DFT-HSE06 predicts that a neutral missing scandium atom (next to 7 Ag, 1 Bi and 6 Sc) in Ag5 Bi1 Sc6 (#71) (relative to the pure elements, supercell of 24 atoms) (remark: doubtful: it includes the strain energy of another functional's geometry) has a formation enthalpy of 1.69 eV. EAM (force field) predicts that Mo3 Ta2 (#123) has a second-order elastic constant C44 of 102.0 GPa, a Voigt-Reuss-Hill Poisson ratio ν_VRH of 0.317, a polycrystalline longitudinal elastic wave velocity vl of 5.187 km/s, a transverse elastic wave velocity in the polycrystal of 2.683 km/s and a Debye characteristic temperature from elastic data of 351.4 K. r²SCAN+D4 predicts that Ga4TeS3 (Cm) has a calculated widest gap in the density of states around EF of 1.562 eV and a calculated highest occupied to lowest unoccupied eigenvalue gap of 1.562 eV. DFT-r2SCAN predicts that a bromine dopant on a tellurium site in O1 Sr2 Te1 (#63) (1/8 substitution) has a ΔE_sub of 0.63 eV. r²SCAN-L predicts that a nitrogen dopant on a sulfur site in lautite (CuAsS) (#62) (1/8 substitution) has a mean density of states in a window of roughly ±0.4 eV centred on EF of 0.195 states/eV per atom. AM05 predicts that Al1 Ga4 In1 P4 Sb2 (#8) (remark: doubtful: it includes the strain energy of another functional's geometry) has a mixing energy relative to In5AlP4Sb2 and Ga5AlP4Sb2 in the Cm structure of 8.378 meV atom⁻¹. DFT-HSE06 predicts that a neutral La-on-Ca antisite (site 1 of 2) in Ca3Mg4La (P4/mmm) (32-atom cell, from the pure elements) (remark: doubtful: it includes the strain energy of another functional's geometry) has a formation enthalpy of -0.23 eV. rev-vdW-DF2 gives B3 W2(100) (#44) (12.1 Å slab) a calculated Eg of 0.00 eV. r²SCAN+rVV10 predicts that Au1 Cu1 O2 (#194) has a mean density of states in a window of roughly ±0.4 eV centred on EF of 0.324 states/eV per atom, a spin polarization near EF of -13.96 % and a maximum local spin moment of 0.900 μ_B. In experiments on bulk As2 Ca2 Cd1 (Cmc21), the band gap is 1.0 eV (UV/vis absorption). GAM gives As2 Ca2 Cd1(110) (#36) (12.4 Å slab) a calculated lowest direct bandgap of 0.586 eV. DFT-HSE06 gives Mg substituting for In (site 3 of 3) in InAlP2 (Pm) (1 in 6) (remark: doubtful: it includes the strain energy of another functional's geometry) a ΔE_sub of 0.69 eV. MS-PBEl gives Al4 Ir2 Ni1 Pt1 (#99) (remark: doubtful: it includes the strain energy of another functional's geometry) a formation energy per atom of -0.93 eV atom⁻¹. DFT-r2SCAN gives the (10-10) surface of KYTe2 (R-3m) (12.8 Å film) an average nearest-neighbor distance ⟨dNN⟩ of 3.097 Å, an extent of the slab's atomic coordinates along the surface normal of 12.26 Å and a shortest interatomic contact of 2.860 Å. DFT-HSE06 gives a cadmium dopant on a copper site in Ag3 Cu1 F8 (#166) (1/4 substitution) (remark: doubtful: it includes the strain energy of another functional's geometry) a ΔE_sub of -1.60 eV. DFT-PBEsol predicts that a lanthanum dopant on a strontium site (15-fold site) in Pt1 Sn3 Sr3 (#2) (1/12 substitution) has a ΔE_sub of -0.44 eV. PET-OMat-S (machine-learned potential) predicts that the (11-20) surface of V4N2PAs (P-6m2) (4.5 Å film) has a surface energy γ of 1.59 J/m^2. In experiments on CuInTe2 (I-42d), the formation enthalpy is -0.2775 eV/atom. DFT-HSE06 predicts that CuInTe2 (Pmn21) (remark: doubtful: it includes the strain energy of another functional's geometry) has a formation energy per atom of -0.37 eV atom⁻¹. DFT (LDA) gives Ag1 Cu1 O4 Ru1 (#74) a mean density of states in a window of roughly ±0.4 eV centred on EF of 0.721 states/eV per atom and a maximum local spin moment of 0.008 μ_B. DFT (LDA) predicts that a sheet of Ga3TeSeS (Cm) (1 layer) has a formation energy per atom of -0.50 eV atom⁻¹. PET-OMAD-S (machine-learned potential) predicts that the neutral sulfur self-interstitial in Cd1 Pb2 S5 Sn2 (#12) (relative to the pure elements, supercell of 30 atoms) has a formation enthalpy of 1.02 eV. DFT-r2SCAN predicts that YVO3 (Pnma) has a net magnetization of 0.40 μB/atom. DFT-r2SCAN predicts that Ag4 Cu1(110) (#47) (6.8 Å slab) (remark: doubtful) has a mean density of states in a window of roughly ±0.2 eV centred on EF of 0.340 states/eV per atom. r²SCAN+rVV10 gives a neutral Sn interstitial in TiSnPt2S8 (P3m1) (36-atom cell) a largest host-atom relaxation distance of 0.555 Å. DFT-r2SCAN predicts that C2 Ge3(110) (#44) (4.9 Å slab) has a surface energy γ of 1.76 J/m^2.